At the BEEF-vdW level, orthorhombic SiP (space group Cmc21) shows a volume of 22 Å^3/atom. As measured, it has a volume of 20.64 Å³/atom (293 K, diffraction).
At the rev-vdW-DF2 level, filled skutterudite Fe4LaSb12 shows a magnetic moment of 0.1 μB per atom.
At the GGA-PBEsol level, BeTe (space group F-43m) shows a ΔHf of -0.3 eV per atom.
At the r2SCAN+D3 level, orthorhombic perovskite ScSmO3 shows a volume of 13 Å^3/atom. As measured, it has a volume of 12.70 Å³/atom (diffraction).